DFT results

Within r2SCAN meta-GGA, NaAlS2 [No. 122] is found to have a ΔEf of -1.4 eV per atom. Within a Pourbaix diagram (r2SCAN+rVV10, with tabulated energies of ions and oxides), GdWO3N [P1] (pH: 7) is found to have a Gibbs free energy relative to the stable Pourbaix phases at 1.23 V and pH 7 of 0.82 eV per atom, a fraction of non-O, non-H atoms dissolved or released as gas at pH 7 and 1.23 V of 100 % and a volume ratio of oxygen-containing solid products to the parent phase at pH 7 and 1.23 V of 0.0.